DFT results

WSSe, 2D form by GGA-PBEsol → lattice parameter a 3.209 angstrom, cell length b 5.550 angstrom, mean nearest-neighbor separation 2.438 angstrom, thickness t measured between outermost atomic centres 3.386 angstrom, minimum first-shell distance around Se 2.522 angstrom, longest Se–neighbour distance in the first coordination sphere 2.527 angstrom
IrAgCuAl9 (space group P4mm) by GGA-PBEsol → lattice parameter a 3.928 angstrom, unit-cell edge length c 11.75 angstrom, mass density 5.555 g cm⁻³, mean nearest-neighbor separation 2.731 angstrom
Cu2ZnSnS4 (space group I-4), +0.8% (001) biaxial strain by GGA-PBEsol → lattice parameter a 5.425 angstrom, unit-cell edge length c 10.66 angstrom, mass density 4.652 g cm⁻³, mean nearest-neighbor separation 2.311 angstrom, minimum first-shell distance around Cu 2.284 angstrom, longest Cu–neighbour distance in the first coordination sphere 2.287 angstrom [measured: unstrained Cu2ZnSnS4 (kesterite, I-4): a = 5.435, c = 10.844 Å (neutron powder diffraction); unstrained Cu2ZnSnS4 (tetragonal, I-4): density 4.49 g/cm³]
In3Ga3NAs5 (space group Pm) by GGA-PBEsol → lattice parameter a 6.994 angstrom, cell length b 4.023 angstrom, unit-cell edge length c 9.797 angstrom, mass density 5.676 g cm⁻³, mean nearest-neighbor separation 2.332 angstrom, β (conventional cell) 90.17 degrees
Nb4AlC3 MAX phase, [1-100] axis strained uniaxially by -1.5% by GGA-PBEsol → lattice parameter a 3.087 angstrom, unit-cell edge length c 24.23 angstrom, mass density 7.150 g cm⁻³, mean nearest-neighbor separation 2.255 angstrom, minimum first-shell distance around C 2.134 angstrom, longest C–neighbour distance in the first coordination sphere 2.236 angstrom [measured: unstrained Nb4AlC3 (413 MAX phase, P63/mmc): density 7 g/cm³; unstrained Nb4AlC3 (P63/mmc): a = 3.13, c = 24.121 Å (powder, X-ray diffraction)]
Pb2ZrTiO6 (space group P4/mmm), at 6 GPa by r²SCAN → lattice parameter a 4.029 angstrom, unit-cell edge length c 7.979 angstrom, mass density 8.325 g cm⁻³, mean nearest-neighbor separation 2.129 angstrom, minimum first-shell distance around Pb 2.763 angstrom, longest Pb–neighbour distance in the first coordination sphere 2.909 angstrom
AgBiSe2 (space group P4/mmm) by GGA-PBEsol → lattice parameter a 4.121 angstrom, unit-cell edge length c 5.668 angstrom, mass density 8.190 g cm⁻³, mean nearest-neighbor separation 2.834 angstrom, shortest Bi–X distance (X any atom) 2.834 angstrom [measured: AgBiSe2 (room-temperature phase, hexagonal, P-3m1): density 7.94 g/cm³ (298 K, X-ray)]
ZrVN2 (space group Pmmm) by GGA-PBE → lattice parameter a 3.126 angstrom, cell length b 3.158 angstrom, unit-cell edge length c 4.410 angstrom, mass density 6.492 g cm⁻³, mean nearest-neighbor separation 2.205 angstrom, minimum first-shell distance around Zr 2.205 angstrom
AgAl (space group Pm), -1.5% (001) biaxial strain by r²SCAN → lattice parameter a 5.513 angstrom, cell length b 2.891 angstrom, unit-cell edge length c 8.124 angstrom, mass density 6.920 g cm⁻³, mean nearest-neighbor separation 2.728 angstrom, minimum first-shell distance around Ag 2.716 angstrom
In4TeSeS2 (space group P3m1), P3m1 order with 25% unlike pairs by PBE+D3(BJ) → lattice parameter a 4.031 angstrom, unit-cell edge length c 16.66 angstrom, mass density 5.170 g cm⁻³, mean nearest-neighbor separation 2.650 angstrom
corundum-type Ti2O3 (space group R-3c) by GGA-PBEsol → lattice parameter a 5.044 angstrom, unit-cell edge length c 13.89 angstrom, mass density 4.679 g cm⁻³, mean nearest-neighbor separation 1.999 angstrom, minimum first-shell distance around O 1.999 angstrom, longest O–neighbour distance in the first coordination sphere 2.057 angstrom [measured: a = 5.16, c = 13.57 Å, density 4486 kg/m³ (corundum type)]
MoTa2VO8 (space group Cm) by GGA-PBE → lattice parameter a 12.27 angstrom, cell length b 4.011 angstrom, unit-cell edge length c 6.728 angstrom, mass density 6.661 g cm⁻³, mean nearest-neighbor separation 1.927 angstrom, β (conventional cell) 106.5 degrees
ThGa2 (space group I41/amd) by r²SCAN → lattice parameter a 4.268 angstrom, unit-cell edge length c 14.61 angstrom, mass density 9.271 g cm⁻³, mean nearest-neighbor separation 2.704 angstrom, minimum first-shell distance around Th 3.237 angstrom, longest Th–neighbour distance in the first coordination sphere 3.255 angstrom [measured: a = 4.237, c = 14.67 Å (diffraction)]
InGaAl2Sb4 (space group Pm), -1% uniaxial strain along [001] by GGA-PBEsol → lattice parameter a 7.631 angstrom, cell length b 4.433 angstrom, unit-cell edge length c 7.571 angstrom, mass density 4.977 g cm⁻³, mean nearest-neighbor separation 2.672 angstrom, minimum first-shell distance around Al 2.655 angstrom
Zr3TiS8 (space group Amm2) by GGA-PBE → lattice parameter a 4.313 angstrom, cell length b 8.828 angstrom, unit-cell edge length c 12.69 angstrom, mass density 3.975 g cm⁻³, mean nearest-neighbor separation 2.513 angstrom, minimum first-shell distance around Ti 2.434 angstrom
Si7C6Ge (space group R3m), 1 GPa by r2SCAN+rVV10 → lattice parameter a 3.048 angstrom, mean nearest-neighbor separation 1.915 angstrom, minimum first-shell distance around Ge 2.483 angstrom, longest Ge–neighbour distance in the first coordination sphere 2.483 angstrom
TaVWN3 (space group Amm2), 3 GPa by r²SCAN → lattice parameter a 2.801 angstrom, cell length b 2.854 angstrom, unit-cell edge length c 14.76 angstrom, mass density 12.88 g cm⁻³, mean nearest-neighbor separation 2.146 angstrom, minimum first-shell distance around Ta 2.153 angstrom
Mg3ZnSi2O8 (space group R-3m), +0.8% biaxial strain in the (0001) plane by GGA-PBE → lattice parameter a 5.849 angstrom, unit-cell edge length c 13.97 angstrom, mass density 3.881 g cm⁻³, mean nearest-neighbor separation 1.801 angstrom, minimum first-shell distance around Si 1.680 angstrom, longest Si–neighbour distance in the first coordination sphere 1.685 angstrom
ZrTi3Si4 (space group Pm) by GGA-PBE → lattice parameter a 5.099 angstrom, cell length b 3.687 angstrom, unit-cell edge length c 6.672 angstrom, mass density 4.596 g cm⁻³, mean nearest-neighbor separation 2.518 angstrom, β (conventional cell) 90.62 degrees
CdZnTe2 (space group Pmn21), -1% (001) biaxial strain by r²SCAN → lattice parameter a 4.411 angstrom, cell length b 7.719 angstrom, unit-cell edge length c 7.366 angstrom, mass density 5.734 g cm⁻³, mean nearest-neighbor separation 2.682 angstrom, minimum first-shell distance around Zn 2.630 angstrom
MnFeO2 (space group I41/amd) by GGA-PBE → lattice parameter a 4.331 angstrom, unit-cell edge length c 8.937 angstrom, mass density 5.658 g cm⁻³, mean nearest-neighbor separation 2.166 angstrom
TaWMoP3 (space group P3m1), [0001] axis strained uniaxially by +3% by LDA → lattice parameter a 3.180 angstrom, unit-cell edge length c 9.919 angstrom, mass density 10.58 g cm⁻³, mean nearest-neighbor separation 2.459 angstrom, minimum first-shell distance around W 2.446 angstrom, longest W–neighbour distance in the first coordination sphere 2.456 angstrom
HfZrSe4 (space group P-3m1), +2% biaxial strain in the (0001) plane by PBE+D3(BJ) → lattice parameter a 3.800 angstrom, unit-cell edge length c 12.00 angstrom, mass density 6.477 g cm⁻³, mean nearest-neighbor separation 2.691 angstrom, minimum first-shell distance around Se 2.687 angstrom, longest Se–neighbour distance in the first coordination sphere 2.695 angstrom
Ca2ZnGe3H2 (space group Pm), +0.8% (100) biaxial strain by GGA-PBE → lattice parameter a 4.748 angstrom, cell length b 4.195 angstrom, unit-cell edge length c 7.253 angstrom, mass density 4.200 g cm⁻³, mean nearest-neighbor separation 2.081 angstrom, minimum first-shell distance around Zn 1.750 angstrom